In the lab, unstrained ZrB12 (Fm-3m) shows a highest zone-centre phonon of 1090 cm⁻¹ (single crystal, polarised Raman scattering). PBEsol predicts that cubic ZrB₁₂ (space group No. 225) ((111) in-plane biaxial strain of -1.2%) (remark: without LO-TO splitting) has an ω_max(Γ) of 1144 cm^-1.
PBEsol predicts that monoclinic CdSbTe₂Cl (space group No. 12) (remark: without LO-TO splitting) has an ω_max(Γ) of 186 cm^-1.
PET-OMat-S (machine-learned potential) gives MnFe5Pt2 (space group I4/mmm) (remark: without LO-TO splitting) an ω_max(Γ) of 268 cm^-1.
PET-OMat-S (machine-learned potential) gives hexagonal Co₆BPb₂ (space group No. 189) (remark: without LO-TO splitting) an ω_max(Γ) of 519 cm^-1.
PBEsol gives trigonal BaTiSe₃ (space group No. 156) (strained +4.5% in shear between [0001] and [112̄0]) (remark: without LO-TO splitting) an ω_max(Γ) of 295 cm^-1.
PET-MAD-S 1.6+D3(BJ) (machine-learned potential) predicts that rhombohedral Cs₃MoO₃F₃ (space group No. 146) (remark: without LO-TO splitting) has an ω_max(Γ) of 900 cm^-1.
PBEsol predicts that rhombohedral Ni₇Co (space group No. 166) (remark: without LO-TO splitting) has an ω_max(Γ) of 272 cm^-1.
MACE-MPA-0 (machine-learned potential) gives orthorhombic Mg₄La₂NdPd₄ (space group No. 71) (remark: without LO-TO splitting) an ω_max(Γ) of 242 cm^-1.
PBEsol predicts that trigonal BaTiV₂O₈ (space group No. 164) (remark: without LO-TO splitting) has an ω_max(Γ) of 975 cm^-1.
PET-OMat-S (machine-learned potential) predicts that rhombohedral Ge₈Si₇C (space group No. 160) (remark: without LO-TO splitting) has an ω_max(Γ) of 611 cm^-1.
PBEsol predicts that InSc4N5 (space group I4/m) (remark: without LO-TO splitting) has an ω_max(Γ) of 549 cm^-1.
MACE-MPA-0 (machine-learned potential) gives monoclinic Cs₂KHTe₂O₈ (space group No. 12) (remark: without LO-TO splitting) an ω_max(Γ) of 1454 cm^-1.